DFT results

compound & space group & case & measured & method & remark & highest optical phonon frequency at Γ [1/cm] \\
\hline
tetragonal CeCoNiSb₂ & P4/nmm & - & - & SevenNet-l3i5 (machine-learned potential) & without LO-TO splitting & 247 \\
orthorhombic BeHg₃Se₂Te₂ & Cmm2 & - & - & PET-MAD-S 1.6+D3(BJ) (machine-learned potential) & without LO-TO splitting & 479 \\
rhombohedral ZnAlPSe & R3m & - & - & MACE-MPA-0 (machine-learned potential) & without LO-TO splitting & 411 \\
monoclinic Cs₂UO₂Cl₄ & C2/m & (010) biaxial strain, ε = +3% & unstrained Cs2UO2Cl4 (C2/m): highest zone-centre phonon = 922 cm⁻¹ (infrared spectroscopy) & PBEsol & without LO-TO splitting & 881 \\
rhombohedral Mg₂ZrSiO₆ & R3 & - & - & MACE-MPA-0 (machine-learned potential) & without LO-TO splitting & 751 \\
tetragonal Rh₃Mg₂In & P4/mmm & - & - & SevenNet-0 (machine-learned potential) & without LO-TO splitting & 306 \\
trigonal CdHg₃Zn₄Te₈ & P3m1 & - & - & PBEsol & without LO-TO splitting & 189 \\
Cs4Au2PSb & Amm2 & - & - & PET-OMat-S+D3(BJ) (machine-learned potential) & without LO-TO splitting & 299 \\
Pb2Sn2MgTe5 & R3m & - & - & PET-OMat-S (machine-learned potential) & without LO-TO splitting & 202 \\
orthorhombic PtSbSe & Pmn2₁ & - & - & r2SCAN & without LO-TO splitting & 209 \\
Pt2NiCo3 & C2/m & - & - & PET-OMat-S (machine-learned potential) & without LO-TO splitting & 262 \\
Ti3MoNi4 & R-3m & - & - & MACE-MPA-0 (machine-learned potential) & without LO-TO splitting & 280 \\
monoclinic Ge₆Se₅Te & C2/m & - & - & PET-MAD-S 1.6 (machine-learned potential) & without LO-TO splitting & 210 \\
Ta2Ge3 & C2/m & - & - & MACE-MPA-0 (machine-learned potential) & without LO-TO splitting & 246 \\
orthorhombic Ba₃ZnO₄ & Amm2 & - & - & MACE-MPA-0 (machine-learned potential) & without LO-TO splitting & 443 \\
cubic ZrRuCo₄ & F4̄3m & - & - & SevenNet-0 (machine-learned potential) & without LO-TO splitting & 325 \\
tetragonal SrCuCl₄ & I4/mcm & - & - & SevenNet-0 (machine-learned potential) & without LO-TO splitting & 257 \\
tetragonal FeIr₆Cu & P4/mmm & - & - & LDA & doubtful; without LO-TO splitting & 240 \\
tetragonal ordered CdSe₀.₂Te₀.₈ & I4̄ & - & - & Stillinger-Weber (force field) & without LO-TO splitting & 229 \\
Na2SrSnSe4 & I-42m & - & - & PBEsol & without LO-TO splitting & 230 \\
trigonal ordered Hg₀.₂₅Zn₀.₇₅S & P3m1 & (0001) biaxial strain, ε = -1% & - & r2SCAN & without LO-TO splitting & 344 \\
BaCd2P2 & P-3m1 & - & highest zone-centre phonon = 262 cm⁻¹ (powder, Raman) & PET-OMAD-S (machine-learned potential) & without LO-TO splitting & 254 \\
tetragonal Sr₄Cd₅La & P4/mmm & - & - & MACE-MPA-0 (machine-learned potential) & without LO-TO splitting & 98 \\
InTe & - & 2D slab, fixed InSe cell & - & PBEsol & without LO-TO splitting & 223 \\